Tb(SO4)(OH) (P21/c): theory against experiment

Volume: calculated: r²SCAN 11.12 Å³/atom | measured: 11.14 Å³/atom (100 K, diffraction)